Q: What does HSE06 give for Ca3PbSe4 (space group Pm-3m)?
A: The computed E_gap is 1.43 eV.

Q: What does r2SCAN+rVV10 give for a (112)-oriented surface of CsHfO2F (space group P4/mmm, No. 123)?
A: The surface formation energy is 0.71 J m⁻².

Q: What does HSE06 give for Mn2AlPN4 (space group I-4, No. 82)?
A: The computed E_gap is 2.85 eV.

Experimentally, LaScO3 (Pnma) has a band gap of 6.0 eV (onset of optical conductivity).
Q: What does HSE06 give for lanthanum scandium oxide (LaScO3) (space group P4_2mc, No. 105)?
A: The computed minimum direct band gap is 5.64 eV and the computed band gap with SOC is 5.63 eV.

Task: estimate the r2SCAN result for calcium aluminum zirconium nitride (CaAlZr6N8) (space group P3m1, No. 156).
Answer: ρ_calc 6.17 g/cm³, signed distance to the hull of all other phases (positive above) 52 meV atom⁻¹, E_coh per atom 6.70 eV atom⁻¹ and DOS at E_F 0.22 per eV per atom

Task: estimate the HSE06 result for Zn2GeSiAs4 (space group P222_1, No. 17).
Answer: computed E_gap 1.41 eV

When CrH (P63/mmc) is measured, the formation enthalpy is -6 kJ/mol, or -0.031 eV/atom (298 to 423 K).
Q: What does r2SCAN give for rock salt CrH (ISPIN = 1)?
A: The ΔH_f is 0.17 eV atom⁻¹.

Q: What does r2SCAN give for Ti8C3N2 (space group C2/m, No. 12)?
A: The volume is 12.0 Å³/atom.

Q: What does r2SCAN give for tantalum oxide (TaO2) (space group Pca2_1, No. 29) (ISPIN = 1)?
A: The ΔH_f is -2.69 eV atom⁻¹.

Q: What does r2SCAN give for vanadium beryllium carbide (VBe2C2) (space group P-3m1, No. 164)?
A: The magnetic moment per atom is 0.00 μB per atom.

Q: What does HSE06+D3 give for In2GeS (space group I-42d)?
A: The ΔH_f is -0.26 eV atom⁻¹.

Q: What does r2SCAN+rVV10 give for LaCo4Sn3Sb9 (space group P1)?
A: The ΔH_f is -0.28 eV atom⁻¹.

Task: estimate the r2SCAN+U result for ErCu3FeTi3O12 (space group R-3, No. 148).
Answer: shear modulus of elasticity 119 GPa and Young's modulus 305 GPa

Experimentally, BeAl2O4 (Pnma) has a band gap of 9.0 eV (approximate value).
Task: estimate the GW (G0W0 from r2SCAN) result for olivine-type BeAl2O4.
Answer: computed E_gap 10.04 eV

Q: What does r2SCAN give for a (210)-oriented surface of magnesium zirconium antimonide (MgZrSb) (space group Pnma, No. 62)?
A: The surface formation energy is 0.85 J m⁻².

Task: estimate the Boltzmann equation in r2SCAN+U result for iron fluoride (Fe2F7) (space group Imma, No. 74) (temperature: 300) (remark: without scattering by spins).
Answer: isotropically averaged lattice contribution to the thermal conductivity at room temperature (DFT+U, r2SCAN functional) 1.78 W/mK, lattice thermal conductivity along the least conductive direction at room temperature (BTE, r2SCAN+U) 0.79 W/mK and ratio of maximum to minimum directional lattice thermal conductivity at room temperature from the Boltzmann transport equation with r2SCAN+U 3.37